DFT results

compound & space group & case & functional & result & experiment \\
\hline
cubic Laves phase Zn$_{2}$Hf & - & - & GGA-PBEsol & length of lattice vector a 7.232 Å; calculated density 10.86 g/cc; mean nearest-neighbor separation 2.704 Å; shortest Zn–X distance (X in the first shell) 2.557 Å; longest Zn–neighbour distance in the first coordination sphere 2.557 Å & a = 7.32 Å (diffraction) \\
Sn2GeSi & P-4m2 & +3% uniaxial strain along [001] & MS2 & atomic volume 28.1 Å³/atom & - \\
InScN$_{2}$ & P3m1 & biaxially strained by +1.2% in the (0001) plane & HSE06 hybrid DFT & computed energy band gap 2.48 eV & - \\
c-BAs & - & at 10 GPa & GFN1-xTB (tight binding) & directionally averaged hole effective mass (harmonic mean) 0.202 m_0 & - \\
Ti2CuAl & Pmm2 & on the lattice of Ru2CuAl & GGA-PBE & DOS within ~0.2 eV of E$_{F}$ 1.170 states/eV per atom; average electron speed at the Fermi level 2.277 10⁵ m/s & - \\
AlGaSb$_{2}$ & R$\bar{3}$m & - & DFT-LDA & minimum optical phonon frequency ω$_{min}$ at the Γ point (imaginary modes negative) 79.40 cm-1 & - \\
2H-MoSSe & - & ε$_{biax}$ = +2% in the (0001) plane, all other strains zero & HSE06@PBE & computed energy band gap 1.22 eV & MoSSe (P3m1): optical gap = 1.78 eV (film, 1 layer, 0 K, photoluminescence of the neutral exciton) \\
hexagonal ZnSe & - & - & Stillinger-Weber (force field) & arithmetic mean of the Voigt and Reuss shear moduli 27.07 GPa; E$_{VRH}$ 71.00 GPa; elastic constant C$_{11}$ 100.5 GPa; elastic constant C$_{12}$ 45.31 GPa; elastic constant C$_{13}$ 42.40 GPa; elastic constant C$_{33}$ 103.2 GPa & ZnSe (F-43m): shear modulus = 29.1 GPa, Young's modulus = 66 GPa (single crystal) \\